Task: estimate the DFT (r2SCAN) result for AlLaSrO4 in P212121.
Answer: average volume per atom 14.3 Å³/atom

Q: What does DFT (r2SCAN) give for an InO(011) slab in Pbca (remark: perhaps lowered by a distortion)?
A: The surface energy per unit area is 0.95 J/m².

Task: estimate the DFT-PBEsol result for a Ti2GeSi3(001) slab in C2221.
Answer: surface energy per unit area 2.04 J/m²

Q: What does DFT (r2SCAN) give for Pt3Ru in P4/mmm?
A: The bulk modulus B is 286 GPa.

Task: estimate the DFT (r2SCAN) result for oxygen at an interstitial site in InN.
Answer: binding energy of a single interstitial O atom -0.82 eV, ΔV on adding one O atom 11.3 Å³ and total magnetic moment of the cell with one extra O atom relative to the pristine cell 0.00 Bohr magnetons

Task: estimate the DFT (r2SCAN) result for a Nb2MnTe6(20-1) slab in C2/m.
Answer: surface energy per unit area 0.07 J/m²

Q: What does r²SCAN's harmonic phonons, and in part a learned potential's expansion of a structure that it relaxed and DFT didn't give for zinc-blende LiF in F-43m?
A: The band gap shift due to zero-point motion, with phonons from r2SCAN is -1111 meV, the band gap renormalization at 300 K relative to the static lattice (r2SCAN phonons) is -1404 meV and the temperature coefficient of the bandgap dE_g/dT around 300 K using r2SCAN phonons is -1.703 meV/K.

Q: What does r²SCAN+rVV10 give for a CdSb4Te7(10-14) slab in P-3m1?
A: The surface energy per unit area is 0.40 J/m².

Q: What does DFT (LDA) give for V5Ge3 in I4/mcm (compare: elements)?
A: The V0 (LDA) is 13.02 Å³/atom, the LDA formation energy is -0.436 eV per atom and the highest LDA on-site magnetic moment is 0.00 Bohr magnetons.
When it is measured, the formation enthalpy is -331.8 kJ/mol (tetragonal, 298 K). When V5Ge3 (P63/mcm) is measured, the volume is 14.23 Å³/atom (diffraction).

Task: estimate the DFT (r2SCAN) result for a hcp Hf(10-13) slab in P63/mmc.
Answer: surface energy per unit area 2.12 J/m²

Q: What does DFT (r2SCAN) give for Y7Pd40PtSn8 in I4/mmm (no spin)?
A: The enthalpy of formation is -0.65 eV per atom.

Task: estimate the r²SCANh result for Mo12SnZn11O48 in C2.
Answer: maximum magnetic moment on an individual atom 0.41 Bohr magnetons, magnetisation μ0M 0.00 T and energy change from FM to the most stable non-FM ordering -2 meV per magnetic atom

Task: estimate the r²SCAN+rVV10 result for Sn4Sb2P in R-3m.
Answer: magnetization M 0.00 Bohr magnetons per atom

Task: estimate the r²SCAN+rVV10 result for carbon at an interstitial site in Ge2AsTe6 in C2/c.
Answer: binding energy of a single interstitial C atom -2.09 eV, ΔV on adding one C atom 38.5 Å³ and total magnetic moment of the cell with one extra C atom relative to the pristine cell 0.00 Bohr magnetons

Task: estimate the RPBE result for a Ni3Nb(001) slab in Pmmn.
Answer: RPBE ΔE_ads(*O) -0.75 eV, RPBE-calculated adsorption energy E_ads for OH -0.40 eV and ΔE(*O) − ΔE(*OH) (GGA-RPBE) -0.36 eV

Q: What does DFT (r2SCAN) give for an InY3O(100) slab in Pm-3m (remark: on the Y2O side of (100), next to Y)?
A: The kinetic barrier to dissociation of surface-bound NH3 with the r2SCAN meta-GGA is 0.57 eV, the dissociative chemisorption energy of NH3 with fragments on neighbouring sites at the r²SCAN level is -2.94 eV and the r2SCAN transition-state energy for NH3 dissociation is -0.325 eV.

Task: estimate the DFT (r2SCAN) result for FeCo6 in I4/mmm.
Answer: magnetization M 2.05 Bohr magnetons per atom

Q: What does DFT (r2SCAN) give for a Ni3LaGe2(10-14) slab in P63/mmc (treated as non-magnetic)?
A: The surface energy per unit area is 1.43 J/m².

Q: What does DFT (r2SCAN) give for a GeVO5P(001) slab in Pna21 (remark: may be polar)?
A: The surface energy per unit area is 0.48 J/m².

Q: What does derived from HSE06, and from the study of doping limits (r²SCAN+rVV10, against HSE06's band edges) give for Cd2MgTe3 in Cc?
A: The energy difference between the n-type and p-type doping limits is 2.08 eV.

Task: estimate the derived from a search for surface states (r²SCAN) result for normal spinel SnMg2O4 (remark: may differ on a face or cut of like energy; a learned potential puts a cut that couldn't be used 0.15 J/m² lower).
Answer: surface band gap as a percentage of the bulk gap at the semi-local level 50 %

Q: What does DFT (r2SCAN) give for Ir6Ac4O19 in I23?
A: The density is 10.11 g cm⁻³, the E_compound − E_competing phases is -15 meV atom⁻¹ and the cohesive energy of the solid is 5.75 eV per atom.

Q: What does hybrid DFT (HSE06) give for Ga3Sr3N5 in C2/c?
A: The calculated electronic band gap is 2.45 eV.

Task: estimate the DFT-PBEsol result for SrZnBi2 in I4/mmm.
Answer: average volume per atom 28.4 Å³/atom

Task: estimate the r²SCAN+U result for Cr2MnLi3O6 in P-1.
Answer: calculated electronic band gap 1.88 eV

Q: What does DFT (r2SCAN) give for the (100) surface of CuRh2Te4 in Fd-3m?
A: The surface energy per unit area is 0.65 J/m².

Q: What does DFT (r2SCAN) give for the (11-1) surface of LuMnSn2 in P21/m (remark: on (11−1), O next to Lu, H to Lu and Mn)?
A: The kinetic barrier to dissociation of surface-bound H2O with the r2SCAN meta-GGA is 0.53 eV and the r2SCAN transition-state energy for H2O dissociation is -0.422 eV.

Q: What does DFT (r2SCAN) give for a CoMoB(001) slab in Pnma (treated as non-magnetic)?
A: The workfunction is 4.63 eV.

Q: What does DFT (r2SCAN) give for AlSiSe3 in P-31m?
A: The bulk modulus B is 27 GPa.

Task: estimate the DFT (r2SCAN) result for Ta8Ba2O11 in I4/mmm.
Answer: density 11.02 g cm⁻³, E_compound − E_competing phases 85 meV atom⁻¹, cohesive energy of the solid 7.23 eV per atom and density of states at the Fermi energy 0.24 per eV per atom

Q: What does DFT-PBEsol give for Ti2Hf2N3 in C2/m?
A: The shear modulus is 136 GPa and the Young's modulus (Y) is 342 GPa.

Task: estimate the r²SCAN+rVV10 result for ScSbO4 in Pbcn.
Answer: shear modulus 83 GPa and Young's modulus (Y) 214 GPa